Within HSE06, ZrTiW<sub>2</sub>N<sub>2</sub> (Amm2, No. 38) is found to have a theoretical band gap of 0.0 eV.

Within r2SCAN, In<sub>4</sub>AlAs<sub>2</sub>Sb<sub>3</sub> (Cm, No. 8) (remark: doubtful: the gap is so narrow that the bands may be inverted) is found to have a mean electron effective mass of 0.02 electron masses.

SrGaTaO5 (C2/c) was studied in HSE06, where its mean electron effective mass equals 0.72 electron masses.

Within PBEsol, MgGa2Se4 (I-42m) is found to have an elastic constant C33 of 46.73 GPa, an elastic constant C44 of 20.54 GPa and a Poisson's ratio (Hill average) of 0.295.

Within PBEsol, ZnS (R3m) (on the lattice of ZnSe) (remark: without LO-TO splitting) is found to have a highest zone-center phonon frequency of 275 cm⁻¹. Experiment gives unstrained ZnS (F-43m) a highest zone-centre phonon of 277.5 cm⁻¹ (16 K, Raman scattering).

Within AM05, SrAg<sub>5</sub> (P6/mmm, No. 191) is found to have a volume of 21 Å³ per atom. When it is measured, the volume is 21.29 Å³/atom (diffraction).

Within r2SCAN, ZrW<sub>3</sub>O<sub>8</sub> (P1, No. 1) is found to have a density of 10.10 g/cm³, a mean distance to the nearest neighbour of 2.027 Å, a lattice constant a of 4.741 Å, a lattice constant b of 4.963 Å, a lattice constant c of 5.548 Å and a mean distance from Zr to its 7 nearest neighbours of 2.145 Å.

Within PBEsol, Mg<sub>2</sub>AuRh (P4/mmm, No. 123) is found to have a resistivity times mean free path, ρλ (in the basal plane) of 21.13 10⁻¹⁶ Ω m², a resistivity times mean free path, ρλ (along c) of 12.55 10⁻¹⁶ Ω m², a Poisson's ratio (Hill average) of 0.321, a longitudinal speed of sound in a polycrystal of 4.367 km/s, a transverse speed of sound in a polycrystal of 2.242 km/s and an elastic Debye temperature of 298.6 K.

Ag<sub>7</sub>Pt (Fm-3m, No. 225) was studied in BEEF-vdW, where its density of states within about 0.2 eV of the Fermi level equals 0.246 states/eV per atom.

Within r2SCAN, Nb2Pt3 (I4/mmm) is found to have a formation energy of -0.6 eV per atom.

La<sub>2</sub>InGe<sub>3</sub>Al<sub>4</sub> (Amm2, No. 38) was studied in PBEsol, where its bulk modulus equals 71 GPa.

MnPd2In (Fm-3m) (-0.75% biaxial strain in the (001) plane) was studied in MACE-MPA-0 (machine-learned potential), where its lowest optical phonon at the zone centre (negative if imaginary) equals 109.5 cm⁻¹.

Within mBJ, Sc<sub>2</sub>O<sub>2</sub>S (P-3m1, No. 164) ((0001) in-plane biaxial strain of -1.5%) is found to have a theoretical smallest direct gap of 3.663 eV.

Zr<sub>2</sub>Se (P6<sub>3</sub>/mmc, No. 194) was studied in PET-OMat-S (machine-learned potential), where its volume equals 22 Å³ per atom. Experiment gives Zr2Se (Pnnm) a volume of 19.98 Å³/atom (diffraction).

Hf<sub>5</sub>Au (P4/mmm, No. 123) was studied in PBEsol, where its bulk modulus equals 120 GPa.

Within PBEsol, tetragonal zircon BiVO<sub>4</sub> is found to have a density of 6.297 g/cm³, a mean distance to the nearest neighbour of 1.825 Å, a lattice constant a of 7.304 Å, a lattice constant c of 6.405 Å and a mean distance from the Bi site to its 8 nearest neighbours of 2.439 Å. In the lab, it shows a density of 6.25 g/cm³ (dreyerite, X-ray) and a = 7.303 Å (dreyerite, zircon type, single crystal, X-ray diffraction).